r²SCAN predicts that CoMnY2C2 [P4_2/mnm, tetragonal] has a formation energy of -0.37 eV/atom. a test of r²SCAN+U's magnetic order (no splitting calculated) gives MnTlF4 [C2/c, monoclinic] an average altermagnetic splitting ⟨ΔE⟩ from HSE06 of 0.000 eV. AFQMC on the volume (with the RPA's size correction and r²SCAN's curve) predicts that MgGeP2 [I-42d] has a V_0 (AFQMC) of 21.84 A^3/atom and an auxiliary-field QMC bulk modulus B of 74 GPa. r²SCAN gives ordered Sr0.5Ca0.5Sb2 [Pm, monoclinic] a magnetic moment of 0.00 μB/atom. r²SCAN predicts that ordered Na1.5Li1.5BN2 [P-4, tetragonal] (treated as non-magnetic) has a V/N of 11.5 A^3/atom. r²SCAN gives NaVSb [Pmma] a V/N of 24.2 A^3/atom. HSE06 predicts that Cs3TaS4 [P213] has a formation energy of -1.42 eV/atom. r²SCAN+rVV10 gives ZnGeP2 (zinc germanium phosphide) [P-4m2, tetragonal] a theoretical density of 4.22 g/cm3 and an E_coh of 3.46 eV/atom. As measured, ZnGeP2 (chalcopyrite, I-42d) has a density of 4.17 g/cm³. PBE gives Lu2Pb3Te2O12 [P1, triclinic] a theoretical density of 8.37 g/cm3, a decomposition energy (negative if stable) of 44 meV atom⁻¹ and an E_coh of 4.84 eV/atom. r²SCAN predicts that SrTa2O6 [P4/mmm] has a theoretical density of 7.31 g/cm3. PBE gives HfCuCsSe3 [Cmcm, orthorhombic] a theoretical density of 6.21 g/cm3 and an E_coh of 4.21 eV/atom. PBEsol+DMFT at 600 K with a fixed double counting, paramagnetic gives Fe2Gd2SiC [Immm, orthorhombic] a DMFT gap in the paramagnetic phase of 0.0 eV, a m*/m_band (DMFT) of 1.4, a DMFT electronic specific heat coefficient per formula unit of 7.8 mJ/(mol K²), a DMFT instantaneous local magnetic moment of 1.81 μB and a local magnetic moment at long times in dynamical mean-field theory of 0.4 μB. r²SCAN+rVV10 gives CrPbCs2Cl6 [I4/m, tetragonal] (remark: the magnetic order is undecided) a magnetic moment of 0.00 μB/atom. r²SCAN+U predicts that V2BaO5F [P1, triclinic] has a formation energy of -2.86 eV/atom. HSE06 gives BaMgSiS4 [P-42m] a theoretical E_gap of 4.50 eV. r²SCAN gives RbNb(BO3)2 [R-3m] a theoretical density of 3.74 g/cm3 and an E_coh of 6.35 eV/atom. r²SCAN gives Au3Na5O2 [P4/mmm, tetragonal] a theoretical density of 6.64 g/cm3, a decomposition energy (negative if stable) of 119 meV atom⁻¹, an E_coh of 2.95 eV/atom and a DOS at the Fermi level of 0.02 per eV per atom. r²SCAN gives IrRhMn [P4/mmm, tetragonal] a magnetic moment of 0.00 μB/atom. r²SCAN predicts that Ag3Rb3F13 [C2/m, monoclinic] has a maximum on-site magnetic moment of 0.34 μB, a volume magnetization μ_0M of 0.00 T and an energy change from FM to the most stable non-FM ordering of -3 meV per magnetic atom. r²SCAN predicts that MgNa3H5 [P4/mbm, tetragonal] has a formation energy of -0.28 eV/atom. r²SCAN+rVV10 predicts that LuOF (lutetium oxyfluoride) [R-3m, rhombohedral] has a formation energy of -4.19 eV/atom. r²SCAN+rVV10 predicts that bismuthinite (bismuth sulfide) [Pnma, orthorhombic] has a V/N of 25.1 A^3/atom. Experiment gives Bi2S3 (Pnma) a volume of 25.36 Å³/atom (diffraction). DD-r²SCANH with spin-orbit coupling gives orthorhombic rubidium perchlorate a DD-r2SCANH minimum direct gap minus fundamental gap of 0.02 eV. r²SCAN+rVV10 predicts that CsAuF4 (cesium tetrafluoroaurate) [Immm, orthorhombic] has a theoretical density of 6.25 g/cm3, a decomposition energy (negative if stable) of -116 meV atom⁻¹ and an E_coh of 3.35 eV/atom.